DFT results

[DFT-PBE] BiGaSe2Te, sheet (remark: doubtful): valence band maximum below the vacuum level = 5.58 eV
[DFT-PBEsol] Co₄ZnGe₃ (R3): ΔEf = -0.21 eV/atom
[DFT-PBE] FeB-type titanium monosilicide: maximum distance from Si to its first-shell neighbors = 2.768 Å
[DFT (LDA)] InBP₂ (R3m), -1.2% biaxial strain in the (0001) plane: electronic DOS in a window of about ±0.2 eV centered on the Fermi energy = 0.157 states/eV per atom, mean Fermi speed = 4.202 10⁵ m/s, mean in-plane stress σ∥ (positive = tensile) = -1.622 GPa
[PET-OMAD-S (machine-learned potential)] WIr₃O₈ (R-3), -1.2% biaxial strain in the (0001) plane: volume = 9.6 Å3/atom
[DFT-PBEsol] bismuth antimonide (BiSb) (Fm-3m) (remark: doubtful): electronic DOS in a window of about ±0.2 eV centered on the Fermi energy = 0.180 states/eV per atom, mean Fermi speed = 6.903 10⁵ m/s
[PET-OMat-S (machine-learned potential)] lead selenide (PbSe), isolated sheet, on the lattice of SnSe: softest optical mode frequency at q = 0 (negative if unstable) = 36.59 cm⁻¹
[SevenNet-0+D3(BJ) (machine-learned potential)] MoSeTe (R3m): bulk modulus K = 53 GPa
[DFT-PBEsol] RhAl₃ (Pm-3m), +2% uniaxial strain along [111], other dimensions held (remark: without LO-TO splitting): maximum zone-center phonon frequency (no LO-TO splitting) = 366 cm⁻¹
[GLLB-SC] CuCo4AlSe8 (F-43m) (remark: doubtful): orientationally averaged effective hole mass (harmonic average) = 0.561 m_e
[DFT-PBE] RuCoAl (I4mm): electronic DOS in a window of about ±0.2 eV centered on the Fermi energy = 0.741 states/eV per atom, mean Fermi speed = 2.992 10⁵ m/s, spin polarization near the Fermi level = 12.17 %, maximum site-projected spin moment = 1.426 μB
[PW91] ordered Hf₀.₆Zr₀.₄C (R-3m): electronic DOS in a window of about ±0.2 eV centered on the Fermi energy = 0.145 states/eV per atom
[MACE-MPA-0 (machine-learned potential)] NiAl₅ (R-3c): volume = 14.7 Å3/atom
[DFT-PBE] SnO2 (P42/nmc): effective mass of electrons = 0.15 m_e [lab value: SnO2 (rutile, P42/mnm): electron mass 0.24 m_e]
[DFT-PBE] lithium iron arsenide (LiFeAs) (P4/nmm), spins alternating (110) planes: volume = 14.8 Å3/atom [lab value: LiFeAs (P4/nmm): volume 14.94 Å³/atom (100 K, diffraction)]
[DFT-PBEsol] Ce₂BiO₂ (I4/mmm), +3% biaxial strain in the (100) plane: c lattice constant = 13.15 Å, D_calc = 8.276 g cm⁻³, mean distance to the closest neighbouring atom = 2.537 Å, shortest bond length from O to its first coordination sphere = 2.293 Å, maximum distance from O to its first-shell neighbors = 2.360 Å, out-of-plane strain normal to (100) = -2.228 % [lab value: unstrained Ce2BiO2 (I4/mmm): a = 4.034, c = 13.736 Å (diffraction)]